Simulation summary

When unstrained AgGaS2 (I-42d) is measured, the band gap is 2.64 eV (300 K, direct, absorption).
Task: estimate the SOGGA11 result for chalcopyrite AGS (+3% uniaxial strain along [100]).
Answer: computed bandgap energy 1.4 eV

Q: What does SevenNet-l3i5 (machine-learned potential) give for Sc2Pt8As (P4/mmm)?
A: The heat of formation is -0.8 eV per atom.

Task: estimate the PBEsol result for Mg3HgZnS5 (R3m) (+1% biaxial strain in the (11-20) plane).
Answer: average volume per atom 23 Å³/atom

Q: What does optB88-vdW give for ZrSeTe (P3m1)?
A: The density of states within about 0.2 eV of the Fermi energy is 0.220 states/eV per atom.

Task: estimate the TM result for C26H18N4Ni (Cmc21) (at 1.5 GPa).
Answer: hole eff. mass (directional harmonic avg.) 3.141 m_e

Task: estimate the PBEsol result for Mn2Ge (P63/mmc) (+2.25% biaxial strain in the (0001) plane).
Answer: length of lattice vector a 4.204 Å, lattice parameter c 4.954 Å, density ρ 7.994 g/cm³, mean nearest-neighbour distance 2.444 Å, shortest Mn nearest-neighbour distance 2.427 Å and d_max from Mn to its first coordination shell 2.725 Å

Q: What does MACE-MPA-0 (machine-learned potential) give for CuBiBaSe3 (Cmcm) (remark: without LO-TO splitting)?
A: The highest optical phonon frequency at Γ is 179 cm-1.

Q: What does HSE06 give for C3Si (Pmma) (+4.5% biaxial strain in the (001) plane, other dimensions held)?
A: The computed min. direct gap is 1.787 eV, the energy difference ΔE with respect to the unstrained lattice is 65.65 meV atom⁻¹ and the direction-averaged in-plane stress σ_ip (positive for tension) is 27.06 GPa.

Task: estimate the PBEsol result for Al2Ga2ZnMgO8 (Imm2) (-1.5% biaxial strain in the (001) plane).
Answer: median photon energy hν for optical transitions 10.72 eV, energy difference ΔE with respect to the unstrained lattice 3.788 meV atom⁻¹ and direction-averaged in-plane stress σ_ip (positive for tension) -3.807 GPa

Task: estimate the mBJ result for CdZn2O3 (P3m1).
Answer: computed min. direct gap 1.079 eV

As measured, unstrained Co3Ti (Pm-3m) has a volume of 11.38 Å³/atom (diffraction).
Q: What does r²SCAN give for L12 Co3Ti (Pm-3m) (+0.75% uniaxial strain along [111]) (remark: doubtful)?
A: The average volume per atom is 12 Å³/atom.

Q: What does PBEsol+SOC give for Ni7CoSi2 (I4/mmm) (remark: not the ground state)?
A: The net magnetization is 0.3 μB per atom.

Task: estimate the SevenNet-l3i5 (machine-learned potential) result for PdIrSi (P4/nmm).
Answer: elastic modulus C11 249.2 GPa, elastic modulus C12 249.4 GPa, elastic modulus C13 163.9 GPa, elastic modulus C33 414.6 GPa and elastic modulus C44 19.02 GPa

Q: What does PET-MAD-S 1.6 (machine-learned potential) give for In2GaB2P4N (Imm2)?
A: The bulk modulus is 103 GPa.

Task: estimate the r2SCAN+rVV10 result for Ge2TeSe6 (C2/m) (+1.6% biaxial strain in the (010) plane, other dimensions held).
Answer: mean nearest-neighbour distance 2.601 Å, shortest Te nearest-neighbour distance 2.784 Å and d_max from Te to its first coordination shell 2.808 Å

Task: estimate the HSE06 result for AuAgMo16 (C2/m) (-1.6% uniaxial strain along [100]).
Answer: density of states within about 0.4 eV of the Fermi energy 0.660 states/eV per atom

Task: estimate the MS1 result for TeAsI (P21/m).
Answer: computed bandgap energy 1.0 eV

Q: What does WC give for Ru3Co4Ga (P4/mmm) (remark: doubtful: it includes the strain energy of another functional's geometry)?
A: The heat of formation is 0.1 eV per atom.

Q: What does rMGGAC give for Cu2SrS2 (I4/mmm)?
A: The computed min. direct gap is 1.454 eV.

Task: estimate the HSE06 result for Zn6NbZr (Amm2) (remark: doubtful: it includes the strain energy of another functional's geometry).
Answer: heat of formation -0.2 eV per atom

Q: What does r²SCAN give for LuNiC2 (P4/nmm) (on the lattice of ScNiC2)?
A: The bulk modulus is 252 GPa.

Task: estimate the HSE06 result for CoMoNb (Cm) (Cm order) (remark: doubtful: it includes the strain energy of another functional's geometry).
Answer: heat of formation 0.4 eV per atom

Q: What does r2SCAN+rVV10 give for P2S2Te (I4/mmm)?
A: The density of states within about 0.2 eV of the Fermi energy is 0.399 states/eV per atom.

Task: estimate the r2SCAN+D3(BJ) result for PtTiO4 (Imm2).
Answer: average volume per atom 11 Å³/atom

Q: What does PET-OMat-S (machine-learned potential) give for AlNiRhMn (Pmmm)?
A: The heat of formation is -0.5 eV per atom.

In experiments on unstrained CoNi3 (Fm-3m), the saturation moment per atom is 0.9 μB (extrapolated to 0 K and infinite field, magnetic induction).
Task: estimate the r²SCAN result for CoNi3 (P63/mmc) (-2.4% biaxial strain in the (0001) plane).
Answer: net magnetization 1.0 μB per atom

Q: What does PBEsol give for AlScAg2STe3 (P1) (on the lattice of Ag2AlGaSTe3) (remark: doubtful)?
A: The conduction-band effective mass is 0.69 m_e.

Task: estimate the PET-OMat-S (machine-learned potential) result for Ti2NbCo6Ni3 (R3m) (+1% biaxial strain in the (11-20) plane).
Answer: average volume per atom 12 Å³/atom

Q: What does PET-MAD-S 1.6 (machine-learned potential) give for CdSiCl6 (R-3)?
A: The heat of formation is -1.2 eV per atom.

Q: What does HSE06 give for LiYBaTe3 (P21/m)?
A: The length of lattice vector a is 9.357 Å, the b-axis length is 4.515 Å, the lattice parameter c is 9.923 Å, the density ρ is 5.053 g/cm³, the mean nearest-neighbour distance is 2.983 Å and the β (conventional cell) is 105.1 deg.

Task: estimate the r²SCAN result for Sn2In4AgLiSr2 (Amm2).
Answer: length of lattice vector a 6.577 Å, b-axis length 6.543 Å, lattice parameter c 12.49 Å, density ρ 6.098 g/cm³ and mean nearest-neighbour distance 2.903 Å

Q: What does PBEsol give for AgBi2 (P-3m1)?
A: The lowest optical phonon frequency at Γ (imaginary shown as negative) is 58.80 cm-1.